Calculated properties

With r²SCAN+rVV10, we obtain for Cd14 Se16 Sn1 [Cm] an average volume per atom of 28.4 Å³/atom.

With HSE, we obtain for N3 Te3 Y5 [Cmcm] a theoretical min. direct gap of 1.71 eV and a theoretical band gap with SOC of 1.60 eV.

Calculations on karrooite (MgTi2O5) [Cmcm] with HSE yield a theoretical bandgap of 4.48 eV. Measurements on it find a band gap of 3.4 eV (pseudobrookite).

With r²SCAN, we obtain for Al1 Ca3 [Pm-3m] a ρ_calc of 1.92 g/cm^3, a cohesive energy per atom of 2.51 eV atom⁻¹ and a density of states at the Fermi level of 0.952 per eV per atom. In the lab, Al1 Ca3 (amorphous) shows a density of 1.8 g/cm³.

With r²SCAN, we obtain for ordered Cs0.5Li0.5BC7 [P-6m2] a ρ_calc of 2.52 g/cm^3 and a cohesive energy per atom of 6.85 eV atom⁻¹.

With RPBE, we obtain for In3 Te2 [P-3m1] (remark: on (0001)) a RPBE potential of zero charge U_PZC of 0.00 V and a Cdl (RPBE) of 13.5 μF/cm².

With GGA-PBEsol, we obtain for Fe2 Si3 Y1 [P-3m1] a magnetic moment per atom of 0.00 μB per atom.

Calculations on the (111) surface of Rh5Bi8 [P-1] with r²SCAN+rVV10 yield a specific surface energy of 0.81 J m-2.

With r²SCAN+rVV10, against HSE06's band edges, we obtain for interstitial Cl in ScAlO3 perovskite [Pnma] a donor depth below Ec of 3.63 eV, an acceptor energy level EA measured from the top of the valence band of 3.34 eV and a deepest defect level measured from the nearest band edge of 3.24 eV.

Calculations on Cu4 Dy4 K2 S9 [C2/m] with r²SCAN yield a B0 of 61 GPa.

With a hydrogen-like model (on r²SCAN+rVV10's band mass), we obtain for F vacancy in TlIn5GaO9F3 [P1] (remark: a hydrogen-like estimate) a donor level below the CBM (DD-RSH-CAM) of 0.02 eV and an absolute offset of the deepest fluorine vacancy level from the nearest band edge with the DD-RSH-CAM hybrid functional of 0.02 eV.

With r²SCAN, we obtain for α-quartz GeO2 [P3_221] (remark: with most of the surface rearranged) an elongation of the equilibrium crystal shape of 1, a fraction of the Wulff shape covered by the predominant {hkl} family of 36 % and a weighted surface energy of the Wulff shape of 1.10 J m-2.

With r²SCAN+rVV10, we obtain for Os2VGe [Fm-3m] a magnetic moment per atom of 0.25 μB per atom.

With r²SCAN+D4, we obtain for Cl5 F1 N3 Nb4 Ti2 [P-1] a ρ_calc of 4.80 g/cm^3, a decomposition energy ΔEd (compound minus competing phases) of 110 meV per atom and a density of states at the Fermi level of 0.33 per eV per atom.

Calculations on Pd1 Te3 [P6_3mc] with r²SCAN+rVV10 yield an average volume per atom of 27.0 Å³/atom.

With r²SCAN, we obtain for Ga1 S2 Sn3 Te2 Zr4 [P-42m] an average volume per atom of 21.9 Å³/atom.

With r²SCAN, we obtain for Ba1 O1 S1 Zn1 [Cmcm] a magnetic moment per atom of 0.00 μB per atom.

Calculations on Ag1 Al1 Bi1 Ca1 Y4 [Fmmm] with GGA-PBEsol yield a B0 of 56 GPa.

With r²SCAN+U+rVV10, we obtain for the (0001) surface of NiVTcO7 [R-3] a semilocal IP of 8.90 eV and an electron affinity (semilocal DFT) of 6.50 eV.

Calculations on Ca2ScRu2 [I4/mmm] with r²SCAN yield a heat of formation of -0.05 eV atom⁻¹.

Calculations on Hg1 Ho4 S2 [Cmcm] with r²SCAN (remark: 4f moments left out) yield a magnetic moment per atom of 0.00 μB per atom.

With r²SCAN, we obtain for Cu3 Ge1 [Pm-3m] a B0 of 143 GPa.

With r²SCAN, we obtain for the Ag15 Ge2 N32 P15 (1-12) surface [P1] a specific surface energy of 1.35 J m-2.

Calculations on Cu1 O4 Re1 [Cmcm] with HSE yield a theoretical bandgap of 2.70 eV.

With r²SCAN, we obtain for As4 Be1 Ge2 Zn1 [I-4] an average volume per atom of 21.2 Å³/atom.

With r²SCAN, against HSE06's band edges, we obtain for interstitial H in Tm2BeO4 [Pnma] (remark: 4f levels left out) a donor depth below Ec of 2.17 eV, an acceptor energy level EA measured from the top of the valence band of 3.62 eV, a deepest defect level measured from the nearest band edge of 2.17 eV and a ΔE_form(H_i, q = +1, EF = E_VBM) for a H2 gas reservoir of -2.09 eV.

Calculations on the (100) surface of Mn2Sb2O7 [Fd-3m] with r²SCAN+U yield an E_vac − E_VBM of 5.27 eV.

With r²SCAN, we obtain for Ca2 K1 Nb3 O10 [P2_1] a theoretical bandgap of 2.64 eV. Experimentally, Ca2 K1 Nb3 O10 (P21/m) has an optical gap of 3.5 eV (at an unstated temperature).

With HSE, we obtain for Ag1 Al1 S1 Se3 Zn2 [Cm] (carriers: holes) a mh* in the lightest direction (HSE06) of 0.68 m_0, a mh* in the heaviest direction (HSE06) of 1.29 m_0, an assured HSE06 hole DOS effective mass of 0.84 m_0, a p-type Fermi surface complexity factor calculated with the HSE06 hybrid functional of 1.0, an assured hole Fermi surface complexity factor (HSE06) of 1.0 and a minimum same-k energy spacing between the topmost valence band and the next near the valence band maximum in HSE06 of 0.07 eV.

With r²SCAN, we obtain for C1 N4 Si1 Zr4 [R3m] a B0 of 246 GPa.

With r²SCAN, we obtain for B3 O6 Y1 [Pbcn] a theoretical bandgap of 5.94 eV.

With r²SCAN, we obtain for Be1 N2 Si1 [Pmc2_1] a heat of formation of -1.39 eV atom⁻¹.